At the r2SCAN+rVV10 level, hexagonal Ge2Sb2Te5 (space group P-3m1) shows a volume of 30.2 Å³/atom.

At the r²SCAN level, MnO2 (space group Pbcn) shows a volume of 9.0 Å³/atom. In the lab, MnO2 (P42/mnm) shows a volume of 9.24 Å³/atom (diffraction).

At the r²SCAN level, CsCdTl3 (space group P4/mmm) shows a volume of 35.6 Å³/atom.

At the r²SCAN level, La3Cd (space group Pm-3m) (non-spin-polarized) shows a volume of 32.5 Å³/atom.

At the r²SCAN level, LuRhPtSnSi (space group P4/nmm) shows a volume of 18.3 Å³/atom.

According to r²SCAN, LiPdSn4 (space group I4/mcm) has a volume of 22.0 Å³/atom.

According to r²SCAN, pyrite-type ruthenium disulfide (space group Pa-3) has a volume of 14.9 Å³/atom. Experiment gives it a volume of 14.72 Å³/atom (diffraction).

According to r²SCAN, Zr2Nb2Fe3 (space group P6/mmm) has a volume of 16.3 Å³/atom.

At the HSEsol level, Zr2BrCl3 (space group P-6m2) shows a volume of 23.1 Å³/atom.

At the GGA-PBE level, LaHgAsO (space group P4/nmm) shows a volume of 21.2 Å³/atom.

At the r2SCAN+rVV10 level, K2Hg3Se4 (space group Pbcn) shows a volume of 29.0 Å³/atom.

At the r²SCAN level, Ta4SiH5 (space group P4/nmm) shows a volume of 9.8 Å³/atom.

At the GGA-PBE level, Cs2BaVBr6 (space group P2_1/c) shows a volume of 38.5 Å³/atom.

According to r2SCANh, Rb2NaOsO6 (space group Fmm2) has a volume of 15.3 Å³/atom.

According to r²SCAN, CaEu2UN4 (space group I4/mmm) has a volume of 15.7 Å³/atom.

At the GGA-PBE level, MnSbS2Cl (space group Pnma) shows a volume of 22.6 Å³/atom.

At the GGA-PBE level, ZnIrF7 (space group C2/m) shows a volume of 17.9 Å³/atom.

At the r²SCAN level, CeTl (space group Pm-3m) shows a volume of 30.0 Å³/atom.

According to r²SCAN, Sr3Sb2O8 (space group R-3m) has a volume of 15.8 Å³/atom.

According to r2SCAN+U, MnOF2 (space group I4/mcm) has a volume of 12.9 Å³/atom.

At the r2SCAN+rVV10 level, InSeF (space group R3m) shows a volume of 18.9 Å³/atom.

At the r²SCAN level, Sr2Au6Cd11 (space group R-3m) shows a volume of 21.8 Å³/atom.

According to r²SCAN, germanium nitride (Ge3N4) (space group C2/m) has a volume of 10.6 Å³/atom.

According to r²SCAN, Ni3Al2Si5 (space group I4/mmm) (no spin) has a volume of 13.2 Å³/atom.